Measurements on AgGaS2 (I-42d) find a = 5.755, c = 10.28 Å (chalcopyrite, 298 K). At the r2SCAN level, chalcopyrite AgGaS2 shows a lattice constant a of 5.753 Å and a lattice constant c of 10.394 Å.
Experiment gives LiCl (Fm-3m) a formation enthalpy of -401.7 kJ/mol, or -2.082 eV/atom (NaCl type, 298 K). According to LDA, rocksalt LiCl (space group Fm-3m) has an energy of formation of -2.04 eV per atom.
Experiment gives Cl3 Hg1 Tl1 (Pnma) a band gap of 2.74 eV (single crystal, 292 K, optical absorption edge). According to PBE0, Cl3 Hg1 Tl1 (space group Pnma) (geometry: r2SCAN-rVV10) has a computed least direct gap of 4.16 eV.
At the PBEsol level, alpha-BeH2 shows an elastic constant C33 of 93.7 GPa, an elastic constant C44 of 32.3 GPa and an elastic constant C66 of 25.8 GPa.